crystal, space group, system, expt., functional, remark, result
rhombohedral IrCa4O6, R-3c, -, "ordered moment 0.42 μB (for Ir, 4 K, neutron powder diffraction)", hybrid DFT (HSE06), -, calculated widest DOS gap near the Fermi level E_F 2.707 eV; calculated electronic gap between occupied and empty levels 0.988 eV; maximum atom-resolved spin moment 0.688 μ_B
monoclinic SnIn2Mg3O8, Cm, "neutral Mg_In (site 1 of 2), 28 atoms/cell", -, DFT (r2SCAN), -, calculated widest DOS gap near the Fermi level E_F 2.172 eV; calculated electronic gap between occupied and empty levels 0.000 eV
orthorhombic PtCa2O4, Cmmm, "neutral V_O (4-fold site), 28 atoms/cell", -, HISS, doubtful, calculated widest DOS gap near the Fermi level E_F 2.151 eV
gamma-GaSe, -, "Ag_Ga (site 1 of 2), site fraction 1/14", "undoped GaSe (R3m): band gap 2.01 eV (295 K, photoluminescence peak)", DFT (PBEsol), -, calculated widest DOS gap near the Fermi level E_F 0.272 eV; calculated electronic gap between occupied and empty levels 0.000 eV
orthorhombic MgB4, Pnma, "F_B (4-fold site), site fraction 1/32", -, GW (G0W0 from r2SCAN), -, calculated widest DOS gap near the Fermi level E_F 0.714 eV; calculated electronic gap between occupied and empty levels 0.714 eV
cubic ZrSr2GeO6, Fm-3m, "Sb_Ge, site fraction 1/4", -, hybrid DFT (HSE06), -, calculated widest DOS gap near the Fermi level E_F 4.201 eV; calculated electronic gap between occupied and empty levels 0.000 eV
cubic Cr4InAuS8, F-43m, "neutral Cr_i, 28 atoms/cell", -, LAK, "doubtful: the moment doesn't fit the electron count, so bands are partly filled on this k-mesh", calculated widest DOS gap near the Fermi level E_F 0.286 eV; calculated electronic gap between occupied and empty levels 0.000 eV
ilmenite-type ZnSnO3, R-3, "Ta substituting for Sn, 25% Ta", "undoped ZnSnO3 (R-3): band gap 3.7 eV (powder, optical absorption)", r2SCAN-L, -, calculated widest DOS gap near the Fermi level E_F 1.932 eV; calculated electronic gap between occupied and empty levels 0.000 eV
orthorhombic Zn8S5Se3, Pmm2, "neutral V_Se (site 2 of 2), 32 atoms/cell", -, HSE12s, -, calculated widest DOS gap near the Fermi level E_F 2.225 eV; calculated electronic gap between occupied and empty levels 2.225 eV
WAlO4, C2/m, "Na substituting for Al, 1 in 6", -, hybrid DFT (HSE06), -, calculated widest DOS gap near the Fermi level E_F 2.690 eV; calculated electronic gap between occupied and empty levels 2.690 eV
tetragonal Cd5MgTe6, P-4m2, "neutral V_Cd (site 2 of 3), 24 atoms/cell", -, hybrid DFT (HSE06), "doubtful: the moment doesn't fit the electron count, so bands are partly filled on this k-mesh", calculated widest DOS gap near the Fermi level E_F 1.317 eV; calculated electronic gap between occupied and empty levels 0.000 eV; net spin magnetisation per cell 1.248 μ_B; maximum atom-resolved spin moment 0.246 μ_B
Ga3AlP2As2, Amm2, "Si substituting for Al, 1 in 4", -, DFT (PBEsol), -, calculated widest DOS gap near the Fermi level E_F 1.031 eV; calculated electronic gap between occupied and empty levels 0.000 eV